DFT results

FeAlO3 [R32], at 6 GPa by DFT-PBEsol → calculated band gap 0.67 eV
cubic perovskite lead titanium oxide, Pm-3m starting model by r²SCAN0 → calculated band gap 3.76 eV
In₂GaAlP₄ [P1], P1 configuration, 50% heteroatomic pairs by hybrid DFT (HSE06) → calculated band gap 2.03 eV; vs lab value: Al0.25Ga0.25In0.5P (alloy, F-43m): band gap = 2.25 eV (disordered alloy, at direct-indirect crossover composition)
W4S3Se5 [Cm] by GFN1-xTB (tight binding) → calculated band gap 1.46 eV
Ge₂SSe [Amm2] by HSE06@PBE → calculated band gap 0.87 eV; vs lab value: Ge2SSe (alloy, Pnma): band gap = 1.38 eV (polarised absorption and photoreflectance)
hexagonal zinc monoselenide by GW (G₀W₀@PBE) → calculated band gap 2.36 eV; vs lab value: band gap = 2.83 eV (wurtzite, 300 K, direct)
V₂W₂Se₇Te [P3m1] by PBE+D3(BJ) → calculated band gap 0.00 eV
monoclinic ZrO2 [P21/c] by rev-vdW-DF2 → calculated band gap 3.64 eV; vs lab value: band gap = 5.5 eV
Na₂TaNbO₆ [P4/mmm], +3.38% shear, axes [001] and [100] by PW91 → calculated band gap 1.72 eV
GeHf₂N₄ [P2₁/m], at a pressure of 5 GPa by HSE06@PBE → calculated band gap 2.78 eV
Nb2Se3Te [P-3m1], P-3m1 order with 5% unlike pairs by DFT-PBE → calculated band gap 0.00 eV
Sn₂GeSi [Pmm2], uniaxial strain ∥ [100]: -2.25% by revTPSS → calculated band gap 0.00 eV